crystal & space group & case & functional & remark & result & observed \\
\hline
PtS$_{2}$ (platinum disulfide) & P-3m1 & 2D sheet, 1 monolayer & r²SCAN & - & CBM effective mass 0.40 m0 & - \\
SeS3 & Im-3m & - & PBEsol+D3(BJ) & - & density of states within about 0.4 eV of the Fermi energy 0.459 states/eV per atom & - \\
PbCdSe2 & Pmn21 & - & GGA-PBEsol & - & v$_{t}$ (polycrystal) 1.501 km/s; Debye temperature Θ$_{D}$ from the average sound velocity 169.0 K & - \\
(110) α-iron surface & - & 4.0 Å thick film & GGA-PBEsol & - & magnetization M 2.63 μB per atom & - \\
ordered Sn$_{0.125}$Ge$_{0.625}$Si$_{0.25}$ & P3m1 & Sn-site Sb, 1 out of 4 & GGA-PBE & doubtful & density of states within about 0.4 eV of the Fermi energy 0.128 states/eV per atom & - \\
BaSrZrO$_{4}$ & Cmcm & - & r²SCAN & - & formation energy from the elements -3.42 eV atom⁻¹ & - \\
ordered InSe$_{0.5}$S$_{0.5}$ & P-3m1 & 2D sheet, number of layers: 3 & optB86b-vdW & doubtful & VBM depth below vacuum 5.81 eV & - \\
Ge (germanium) & P-3m1 & neutral interstitial O atom, 36-atom supercell at +1.5% equibiaxial strain parallel to (0001), pure elements as reservoirs & r²SCAN & doubtful: it includes the strain energy of another functional's geometry & E$_{f}$ -1.55 eV & - \\
ordered Zn$_{0.5}$Cd$_{0.5}$Ga$_{2}$O$_{4}$ & F-43m & - & GFN1-xTB (tight binding) & - & compression modulus 87 GPa & - \\
Zn2SSe & R3m & Bi substituting for Se, 14.3% Bi & GGA-PBEsol & doubtful: the moment doesn't fit the electron count, so bands are partly filled on this k-mesh & theoretical widest DOS gap near the Fermi level E$_{F}$ 0.607 eV; theoretical E$_{LUMO}$ − E$_{HOMO}$ 0.000 eV & - \\
Sr3ZrHfSnO9 & Amm2, #38 & - & MACE-MPA-0 (machine-learned potential) & - & average volume per atom 14.3 Å^3/atom & - \\
HT-lithium cobalt oxide & - & neutral interstitial H atom, pure-element reservoirs, 28-atom supercell & GGA-PBEsol & - & E$_{f}$ 1.42 eV & - \\
(100) ordered PbS$_{0.5}$Se$_{0.5}$ surface & Pmn2$_{1}$ & 4.3 Å thick film & LDA & - & EA 3.60 eV & - \\
(11-20) La$_{2}$SbBi surface & R-3m & 6.9 Å thick film & GGA-PBEsol & - & mean NN distance 3.195 Å; distance between the top and bottom atomic planes of the slab 4.815 Å; separation of the closest pair of atoms 3.133 Å & - \\
IrCu & R-3m & (11-20) surface, 8.0 Å film & GGA-PBEsol & - & theoretical band gap 0.00 eV & - \\
(11-20) Nb$_{2}$CN surface & R-3m & 6.3 Å thick film & GGA-PBEsol & doubtful: it includes the strain energy of another functional's geometry & surface formation energy 3.00 J/m^2 & - \\
BP (boron phosphide) & - & (110) slab, thickness ≈ 10 Å, As substituted for the outermost P & GGA-PBEsol & - & VBM depth below vacuum 5.20 eV & - \\
ordered Ga$_{0.8}$Al$_{0.2}$P$_{0.8}$As$_{0.2}$ & Cm & - & MS2 & doubtful: it includes the strain energy of another functional's geometry & formation energy from the elements -0.46 eV atom⁻¹ & - \\
Fe3Ag & Pm-3m & neutral Ag vacancy, 32-atom cell, Fe-rich & MACE-MPA-0 (machine-learned potential) & - & E$_{f}$ 2.51 eV & - \\
AlBN$_{2}$ & P3m1 & - & GGA-PBE & - & theoretical minimum direct energy gap 4.740 eV & - \\
MgCdZnO$_{3}$ & Cm & neutral vacant Cd site (site 1 of 2), simulation box of 36 atoms & GGA-PBE & - & mean outward displacement of first-shell atoms from the defect site 0.089 Å; maximum atomic displacement in the host lattice 0.236 Å & - \\
BaNiS2 & P4/nmm & - & GGA-PBEsol & - & length of lattice vector a 4.344 Å; c lattice constant 8.782 Å & a = 4.44, c = 8.912 Å (300 K, synchrotron powder XRD) \\
CeSn$_{3}$ & Pm-3m & - & GGA-PBEsol & doubtful & average v$_{F}$ 2.640 10⁵ m/s & - \\
LiAu (lithium auride) & R-3m & - & GGA-PBE & - & mass per unit volume 11.13 g/cm³; mean NN distance 2.696 Å; mean interatomic distance between lithium and its 8 nearest neighbouring atoms 2.703 Å & - \\